Crystal; Space group; Case; Theory; Remark; Result; expt.
rhombohedral CdInAlO₄; #160; -; PBE; doubtful: the differences between the cells may be largely numerical noise or rounding; electron band mass 0.21 m₀; -
trigonal WMoS₂Se₂; #156; (0001)-plane biaxial strain: -1.2%; rev-vdW-DF2; -; "strain energy 4.402 meV per atom; direction-averaged in-plane stress σ_ip (positive for tension) -3.091 GPa"; -
hexagonal VNbCP; #187; (101̄0)-plane biaxial strain: -0.8%; PBE; -; "electronic density of states near the Fermi level (within about 0.2 eV) 0.387 states/eV per atom; strain energy 2.139 meV per atom; direction-averaged in-plane stress σ_ip (positive for tension) -3.562 GPa"; -
cubic strontium titanium trioxide; -; (001)-plane biaxial strain: +3%; r²SCAN+D3(BJ); -; cell volume per atom 12 Å^3/atom; unstrained SrTiO3 (Pm-3m): volume 11.91 Å³/atom (diffraction)
tetragonal Ni₃Fe; #139; -; PBEsol; -; "D_calc 9.101 g/cm3; mean nearest-neighbour (NN) spacing 2.464 Å; a-axis lattice constant 3.484 Å; c-axis lattice parameter 6.970 Å; closest interatomic contact involving nickel 2.464 Å"; -
trigonal LaAgZnAs₂; #156; +1.8% [11̄00]/[0001] shear strain; PBEsol; -; calculated smallest direct gap 0.295 eV; -
orthorhombic SnF₂Br₂; #65; -; r²SCAN+D3(BJ); -; maximum distance from Sn to its first-shell neighbors 2.089 Å; -
orthorhombic TiSiTe₂; #25; -; LDA; -; cell volume per atom 24 Å^3/atom; -
cubic caesium iodide; -; -; PBE; -; mean electronic dielectric constant ε_∞ 3.195; electronic permittivity 3.02
rock-salt columbium carbide; #225; (111)-plane biaxial strain: -4.5%; MACE-MPA-0 (machine-learned potential); -; cell volume per atom 11 Å^3/atom; unstrained NbC (Fm-3m): volume 11.16 Å³/atom (diffraction)
orthorhombic Pd₂LiAg₃H₄; #38; -; PBEsol; -; "D_calc 8.565 g/cm3; mean nearest-neighbour (NN) spacing 1.849 Å; a-axis lattice constant 4.393 Å; lattice constant b 4.378 Å; c-axis lattice parameter 11.04 Å; average distance from the Pd site to its 2 nearest neighbors 1.712 Å"; -
orthorhombic HfZrW₂Mo₂; #44; at a pressure of 6 GPa; rev-vdW-DF2; -; electronic density of states near the Fermi level (within about 0.2 eV) 0.480 states/eV per atom; -
MoS2; -; sheet, +0.5% uniaxial strain along a shortest lattice vector; PBEsol; doubtful; harmonic mean of the directional hole effective masses 2.931 m₀; -
rhombohedral RbLaS₂; #166; +0.8% [0001] uniaxial strain; PBE; -; calculated smallest direct gap 2.805 eV; -
trigonal PdAu₃Sn; #156; biaxially strained by -2.25% in the (0001) plane, cell otherwise fixed; PBE; -; "electronic density of states near the Fermi level (within about 0.2 eV) 0.427 states/eV per atom; strain energy 16.84 meV per atom; direction-averaged in-plane stress σ_ip (positive for tension) -6.116 GPa"; -
trigonal Al₄TeSeS₂; #156; +1.5% [11̄00] uniaxial strain; PET-OMAD-S+D3(BJ) (machine-learned potential); -; cell volume per atom 23 Å^3/atom; -
tetragonal LiBaGaP₂; #119; [001] axis strained by +2%, remaining dimensions unchanged; PBEsol; -; "mean nearest-neighbour (NN) spacing 2.647 Å; d_min(Ba–first shell) 3.377 Å; maximum distance from Ba to its first-shell neighbors 3.377 Å"; -
SiGeN2O; P21; +2% biaxial strain in the (100) plane; LDA; doubtful; harmonic mean of the directional hole effective masses 5.121 m₀; -
cubic diamond (carbon); -; -; PBE; -; B_0 434 GPa; bulk modulus 420 GPa (diamond, single crystal)
orthorhombic Li₈SiGeO₈; #38; +0.8% [010] uniaxial strain; rigid-ion Morse (force field); -; cell volume per atom 10 Å^3/atom; -
orthorhombic Sn₂ZnO₃; #71; -; PBEsol; doubtful: it includes the strain energy of another functional's geometry; ΔH_f -1.2 eV atom⁻¹; -
cubic ZrSiO₄ (zirconium(IV) silicate); #216; at a pressure of 1.5 GPa; PBEsol; without LO-TO splitting; highest Γ-point phonon frequency 1070 cm^-1; ZrSiO4 (zircon, tetragonal, I41/amd) at ambient pressure: highest zone-centre phonon 1008 cm⁻¹ (Raman spectroscopy)
rhombohedral ordered Mg₀.₂Zn₀.₈S; #160; (0001)-plane biaxial strain: -1.5%; PBE; -; "lowest q = 0 optical phonon frequency ν_opt (minus sign if imaginary) 42.95 cm^-1; mean electronic dielectric constant ε_∞ 5.510; long-wavelength refractive index n_∞ averaged over polarisation directions 2.347; Δn (n_e − n_o) 0.004"; -
tetragonal Al₃PAs₂; #119; -; LDA; without LO-TO splitting; highest Γ-point phonon frequency 428 cm^-1; -